Calculated properties

Within DD-r²SCANH, BaKAs (#216) (lattice fixed to that of KBaP) is found to have a calculated VBM–CBM gap of 2.1 eV. RuMo2Ti2 (#139) was studied in rev-vdW-DF2, where its calculated VBM–CBM gap equals 0.0 eV. Within HSE, rocksalt magnesium oxide is found to have a calculated VBM–CBM gap of 6.5 eV. Experimentally, it has a band gap of 7.8 eV (magnesia). Within HSE, Cs2P2SO5 (#44) ((001) biaxial strain, ε = +2%) is found to have a calculated VBM–CBM gap of 5.5 eV. ordered VMo0.5W0.5 (#47) was studied in optB86b-vdW, where its calculated VBM–CBM gap equals 0.0 eV. C5N4 (#161) was studied in HSE06+D3, where its calculated VBM–CBM gap equals 7.7 eV. Within GW (G₀W₀@HSE06), YTeBr (#59) is found to have a calculated VBM–CBM gap of 2.6 eV. Within HSE, GdNaSe2 (#166) ((0001) biaxial strain, ε = -2.4%) is found to have a calculated VBM–CBM gap of 2.1 eV. Within vdW-DF3-opt2, Ta2Nb7 (C2/m) is found to have a calculated VBM–CBM gap of 0.0 eV. Within r²SCAN, SnSi3CGe3 (R3m) is found to have a calculated VBM–CBM gap of 0.0 eV. Within r²SCAN, B5P3Sb2 (#160) is found to have a calculated VBM–CBM gap of 0.3 eV. Within HSE, AuInSe2 (R-3m) is found to have a calculated VBM–CBM gap of 0.8 eV. MoWGe4 (Cmmm) was studied in DFT-LDA, where its calculated VBM–CBM gap equals 0.0 eV. CdCaO2 (#166) was studied in PBE0, where its calculated VBM–CBM gap equals 4.0 eV. Experiment gives Cd0.5Ca0.5O (alloy, Fm-3m) an optical gap of 2.83 eV. Within HSEsol, HfIn2MgO6 (#146) (-1.5% axial strain in the [11-20] direction) is found to have a calculated VBM–CBM gap of 4.1 eV. Within HISS, Ga2Te3 (I41md) is found to have a calculated VBM–CBM gap of 1.9 eV. As measured, Ga2Te3 (sphalerite, F-43m) has a band gap of 1.35 eV (298 K).